Simulation summary

- Bi3 Sb1 Se1 Te5 [Cm, No. 8], 2D sheet, 2 layers: LDA (remark: doubtful) conduction band minimum below the vacuum level 5.0 eV
- wurtzite AlAs, (11-20) face, 4.0 Å film: PBEsol conduction band minimum below the vacuum level 3.8 eV; vs expt.: AlAs (F-43m): electron affinity = 3.5 eV (approximate value)
- alpha-cristobalite SiO2, (001) face, 5.2 Å film: PBE conduction band minimum below the vacuum level 4.3 eV; vs expt.: SiO2 (phase not stated): electron affinity = 0.9 eV
- CsGaS2-mC16, (001) face, 16.6 Å film: PBE conduction band minimum below the vacuum level 2.6 eV
- Mg2Si [Fm-3m], (111) surface, 7.3 Å film: HSE06@PBE conduction band minimum below the vacuum level 2.5 eV
- Ga2AsBi [R3m], (11-20) surface, 4.2 Å film: vdW-DF-cx conduction band minimum below the vacuum level 3.5 eV
- wurtzite InSb, (10-10) face, 15.9 Å film: PW91 conduction band minimum below the vacuum level 3.9 eV; vs expt.: InSb (F-43m): electron affinity = 4.59 eV
- gallium aluminum phosphide GaAl2P3 [P3m1, No. 156], (11-20) face, 9.6 Å film: HSE06@PBE conduction band minimum below the vacuum level 4.4 eV
- calcium bromide CaBr2, neutral missing Br atom in a sheet, 36-atom cell: HSE06 (remark: doubtful) conduction band minimum below the vacuum level 2.8 eV
- Cl2 Hf1 N2 Ti1 [P2_1/m, No. 11], 2D sheet, 1 layer: rSCAN conduction band minimum below the vacuum level 5.2 eV
- B1 P1 [P-6m2, No. 187], 2D sheet, 1 layer: optB86b-vdW conduction band minimum below the vacuum level 4.3 eV
- zinc-blende InP [F-43m], (110) surface, 8.3 Å film: HSE06@PBE conduction band minimum below the vacuum level 3.6 eV; vs expt.: electron affinity = 4.4 eV ((110) face, derived from the photoelectric threshold)
- ordered Ga0.5Al0.5As [P3m1, No. 156], (11-20) face, 16.0 Å film: r²SCAN+D4 conduction band minimum below the vacuum level 3.9 eV
- trigonal Te, (0001) face, 17.9 Å film: PBE conduction band minimum below the vacuum level 5.0 eV; vs expt.: Te (P3121): electron affinity = 4.6 eV
- bismuth indium bromide BiInBr6, neutral Bi antisite on the In site in a sheet, under +2.4% of biaxial strain in its plane, 32-atom cell: PBE+D3 conduction band minimum below the vacuum level 4.4 eV
- rhombohedral SbI3, 2D sheet, 3 layers: HSE06 conduction band minimum below the vacuum level 3.8 eV